Calculated properties

Within r²SCAN+rVV10, Rb2CeCl6 (space group Fm-3m) is found to have a cell volume per atom of 30.2 Å3/atom.

Within r²SCAN, Zr2CS (zirconium carbosulfide) (space group R-3m) is found to have a cell volume per atom of 15.7 Å3/atom. In experiments on Zr2CS (P63/mmc), the volume is 15.12 Å³/atom (diffraction).

Within r²SCAN, Al5C3N (space group P63mc) is found to have a cell volume per atom of 11.3 Å3/atom. Experiment gives Al5C3N (P63mc) a volume of 11.22 Å³/atom (diffraction).

Within r²SCAN+rVV10, CsKSnClF3 (space group Pnma) is found to have a cell volume per atom of 22.4 Å3/atom.